We ran DFT (r2SCAN) on Na<sub>3</sub>Fe<sub>2</sub>O<sub>6</sub> (sodium iron oxide) (space group C2, monoclinic) (remark: the magnetic order is undecided) and found that its highest magnetic moment on any atom is 3.02 Bohr magnetons, its magnetization is 0.10 T and its min(E<sub>non</sub>-FM) − E<sub>FM</sub> is -71 meV per magnetic atom. When MnNbN (manganese niobium nitride) (space group P4/nmm, tetragonal) is calculated with DFT (r2SCAN), the highest magnetic moment on any atom is 2.85 Bohr magnetons, the magnetization is 0.00 T, the absolute value of the spin polarization at E<sub>F</sub> is 0.0 % and the min(E<sub>non</sub>-FM) − E<sub>FM</sub> is -138 meV per magnetic atom. When LiLa<sub>2</sub>NiO<sub>6</sub> (lithium lanthanum nickel oxide) (space group R-3, rhombohedral) is calculated with DFT (r2SCAN), the highest magnetic moment on any atom is 0.15 Bohr magnetons, the magnetization is 0.11 T, the absolute value of the spin polarization at E<sub>F</sub> is 98 % and the min(E<sub>non</sub>-FM) − E<sub>FM</sub> is 7 meV per magnetic atom. When Cu<sub>2</sub>TiS<sub>2</sub> (copper titanium sulfide) (space group P-3m1, trigonal) is calculated with r2SCAN+rVV10, the highest magnetic moment on any atom is 1.39 Bohr magnetons and the magnetization is 0.00 T. We ran DFT (PBE) on Mn<sub>2</sub>Co<sub>2</sub>As<sub>3</sub>S (space group Pm, monoclinic) and found that its highest magnetic moment on any atom is 1.64 Bohr magnetons, its magnetization is 0.00 T, its absolute value of the spin polarization at E<sub>F</sub> is 12 % and its min(E<sub>non</sub>-FM) − E<sub>FM</sub> is -32 meV per magnetic atom. We ran DFT (r2SCAN) on K<sub>2</sub>NaPuF<sub>8</sub> (potassium sodium plutonium fluoride) (space group I4/mmm, tetragonal) (remark: the magnetic order is undecided) and found that its highest magnetic moment on any atom is 2.76 Bohr magnetons, its magnetization is 0.19 T and its min(E<sub>non</sub>-FM) − E<sub>FM</sub> is 0.0 meV per magnetic atom. Experiment gives NiSb2O6 (P42/mnm) an ordered moment of 1.6 μB (for Ni, 1.5 K, neutron powder diffraction). We ran r2SCAN+rVV10 on NiSb<sub>2</sub>O<sub>6</sub> (space group P4<sub>2</sub>/mnm, tetragonal) and found that its highest magnetic moment on any atom is 1.67 Bohr magnetons, its magnetization is 0.23 T and its min(E<sub>non</sub>-FM) − E<sub>FM</sub> is 1 meV per magnetic atom. We ran DFT (r2SCAN) on MgCdMnTe3 (space group P3m1) and found that its highest magnetic moment on any atom is 4.41 Bohr magnetons, its magnetization is 0.00 T and its min(E<sub>non</sub>-FM) − E<sub>FM</sub> is -41 meV per magnetic atom. We ran DFT (r2SCAN) on LiMnP (space group P4/nmm) and found that its highest magnetic moment on any atom is 3.83 Bohr magnetons, its magnetization is 0.00 T and its min(E<sub>non</sub>-FM) − E<sub>FM</sub> is -526 meV per magnetic atom. When intermetallic TaCo<sub>5</sub> (space group F-43m, cubic) is calculated with DFT (r2SCAN), the highest magnetic moment on any atom is 1.80 Bohr magnetons, the magnetization is 1.24 T, the absolute value of the spin polarization at E<sub>F</sub> is 56 % and the min(E<sub>non</sub>-FM) − E<sub>FM</sub> is 74.1 meV per magnetic atom. We ran DFT (r2SCAN) on Rb<sub>4</sub>NiO<sub>2</sub>I<sub>3</sub> (space group P-1, triclinic) and found that its highest magnetic moment on any atom is 0.66 Bohr magnetons, its magnetization is 0.03 T and its min(E<sub>non</sub>-FM) − E<sub>FM</sub> is 0.0 meV per magnetic atom. When Ra<sub>2</sub>GdBiO<sub>6</sub> (radium gadolinium bismuth oxide) (space group P6<sub>3</sub>mc, hexagonal) is calculated with DFT (r2SCAN) (remark: the magnetic order is undecided), the highest magnetic moment on any atom is 6.81 Bohr magnetons, the magnetization is 0.45 T and the min(E<sub>non</sub>-FM) − E<sub>FM</sub> is 0.0 meV per magnetic atom. We ran DFT (PBE) on intermetallic TiRhSn (space group F-43m, cubic) and found that its highest magnetic moment on any atom is 0.34 Bohr magnetons, its magnetization is 0.11 T, its absolute value of the spin polarization at E<sub>F</sub> is 18 % and its min(E<sub>non</sub>-FM) − E<sub>FM</sub> is 2 meV per magnetic atom. When GdZnSbO (space group P4/nmm, tetragonal) is calculated with DFT (r2SCAN), the highest magnetic moment on any atom is 6.86 Bohr magnetons, the magnetization is 0.00 T and the min(E<sub>non</sub>-FM) − E<sub>FM</sub> is -6 meV per magnetic atom. We ran r2SCAN+rVV10 on NaVS<sub>2</sub> (sodium vanadium sulfide) (space group Cm, monoclinic) and found that its highest magnetic moment on any atom is 1.77 Bohr magnetons, its magnetization is 0.33 T and its min(E<sub>non</sub>-FM) − E<sub>FM</sub> is 1 meV per magnetic atom. We ran DFT (r2SCAN) on Cu<sub>2</sub>FeS<sub>2</sub>Cl (space group I-4m2, tetragonal) and found that its highest magnetic moment on any atom is 3.38 Bohr magnetons, its magnetization is 0.00 T and its min(E<sub>non</sub>-FM) − E<sub>FM</sub> is -357 meV per magnetic atom. When MnNb<sub>3</sub>N<sub>4</sub> (manganese niobium nitride) (space group Pm-3m, cubic) is calculated with DFT (r2SCAN), the highest magnetic moment on any atom is 3.67 Bohr magnetons, the magnetization is 0.49 T, the absolute value of the spin polarization at E<sub>F</sub> is 8 % and the min(E<sub>non</sub>-FM) − E<sub>FM</sub> is 55.9 meV per magnetic atom. We ran r2SCAN+U on Mn<sub>2</sub>OF<sub>2</sub> (space group I-42d, tetragonal) and found that its highest magnetic moment on any atom is 4.11 Bohr magnetons, its magnetization is 0.00 T and its min(E<sub>non</sub>-FM) − E<sub>FM</sub> is -87 meV per magnetic atom. When NaSr<sub>2</sub>OsO<sub>6</sub> (sodium strontium osmium oxide) (space group P2<sub>1</sub>/c, monoclinic) is calculated with DFT (r2SCAN) (remark: the magnetic order is undecided), the highest magnetic moment on any atom is 0.42 Bohr magnetons, the magnetization is 0.09 T and the min(E<sub>non</sub>-FM) − E<sub>FM</sub> is 5 meV per magnetic atom. When GdPtGe<sub>2</sub> (gadolinium platinum germanide) (space group Immm, orthorhombic) is calculated with DFT (r2SCAN), the highest magnetic moment on any atom is 7.11 Bohr magnetons, the magnetization is 0.00 T, the absolute value of the spin polarization at E<sub>F</sub> is 0.0 % and the min(E<sub>non</sub>-FM) − E<sub>FM</sub> is -8 meV per magnetic atom. We ran r2SCAN+rVV10 on OsOCl<sub>3</sub> (space group P4<sub>2</sub>/mnm, tetragonal) and found that its highest magnetic moment on any atom is 0.82 Bohr magnetons, its magnetization is 0.00 T and its min(E<sub>non</sub>-FM) − E<sub>FM</sub> is -74.5 meV per magnetic atom. As measured, BiNiO3 (P-1) has an ordered moment of 1.76 μB (for Ni, 5 K, neutron powder diffraction). We ran r2SCAN+rVV10 on BiNiO3 (space group P21/c) and found that its highest magnetic moment on any atom is 1.36 Bohr magnetons, its magnetization is 0.21 T, its absolute value of the spin polarization at E<sub>F</sub> is 24 % and its min(E<sub>non</sub>-FM) − E<sub>FM</sub> is 5 meV per magnetic atom. We ran DFT (PBE) on SmFeSb<sub>2</sub> (samarium iron antimonide) (space group P4/nmm, tetragonal) (remark: 4f moments left out) and found that its highest magnetic moment on any atom is 2.33 Bohr magnetons, its magnetization is 0.00 T, its absolute value of the spin polarization at E<sub>F</sub> is 0.0 % and its min(E<sub>non</sub>-FM) − E<sub>FM</sub> is -30 meV per magnetic atom. We ran r2SCAN+U+rVV10 on BaSrFe<sub>2</sub>O<sub>4</sub> (barium strontium iron oxide) (space group I-42m, tetragonal) and found that its highest magnetic moment on any atom is 3.39 Bohr magnetons, its magnetization is 0.00 T and its min(E<sub>non</sub>-FM) − E<sub>FM</sub> is -108 meV per magnetic atom. We ran DFT (r2SCAN) on MnC3S (space group C2/m, monoclinic) and found that its highest magnetic moment on any atom is 4.17 Bohr magnetons, its magnetization is 0.00 T, its absolute value of the spin polarization at E<sub>F</sub> is 0.0 % and its min(E<sub>non</sub>-FM) − E<sub>FM</sub> is -185 meV per magnetic atom. Experiment gives MnSO4 (Cmcm) an ordered moment of 4.8 μB (orthorhombic, for Mn, 4.2 K). We ran DFT (PBE) on alpha-MnSO<sub>4</sub> and found that its highest magnetic moment on any atom is 4.11 Bohr magnetons, its magnetization is 0.00 T and its min(E<sub>non</sub>-FM) − E<sub>FM</sub> is -19 meV per magnetic atom. We ran DFT (r2SCAN) on intermetallic Mn<sub>2</sub>IrPt (space group I4/mmm, tetragonal) and found that its highest magnetic moment on any atom is 3.78 Bohr magnetons, its magnetization is 0.00 T, its absolute value of the spin polarization at E<sub>F</sub> is 0.0 % and its min(E<sub>non</sub>-FM) − E<sub>FM</sub> is -119 meV per magnetic atom. In the lab, SrCr2As2 (I4/mmm) shows an ordered moment of 1.9 μB (for Cr, give or take 0.1, at 12 K, by neutron diffraction, on a polycrystal). When SrCr<sub>2</sub>As<sub>2</sub> (strontium chromium arsenide) (space group I4/mmm, tetragonal) is calculated with DFT (r2SCAN), the highest magnetic moment on any atom is 3.13 Bohr magnetons, the magnetization is 0.00 T, the absolute value of the spin polarization at E<sub>F</sub> is 0.0 % and the min(E<sub>non</sub>-FM) − E<sub>FM</sub> is -246 meV per magnetic atom. We ran r2SCAN+U on SrLa<sub>3</sub>ZnNiO<sub>8</sub> (space group Cm, monoclinic) (remark: the magnetic order is undecided) and found that its highest magnetic moment on any atom is 0.97 Bohr magnetons, its magnetization is 0.00 T and its min(E<sub>non</sub>-FM) − E<sub>FM</sub> is -0.4 meV per magnetic atom. We ran r2SCAN+U+rVV10 on NaMnTiBr<sub>6</sub> (sodium manganese titanium bromide) (space group P312, trigonal) (remark: the magnetic order is undecided) and found that its highest magnetic moment on any atom is 4.55 Bohr magnetons, its magnetization is 0.00 T and its min(E<sub>non</sub>-FM) − E<sub>FM</sub> is 0.0 meV per magnetic atom. In experiments on NaMnF4 (P21/c), the ordered moment is 3.52 μB (for Mn, 4 K, neutron powder diffraction). We ran DFT (r2SCAN) on NaMnF<sub>4</sub> (sodium manganese fluoride) (space group P2<sub>1</sub>/c, monoclinic) and found that its highest magnetic moment on any atom is 3.19 Bohr magnetons, its magnetization is 0.00 T and its min(E<sub>non</sub>-FM) − E<sub>FM</sub> is -1.5 meV per magnetic atom. We ran r2SCAN+rVV10 on CsV2F6 (space group Imma) and found that its highest magnetic moment on any atom is 1.93 Bohr magnetons, its magnetization is 0.41 T and its absolute value of the spin polarization at E<sub>F</sub> is 100 %.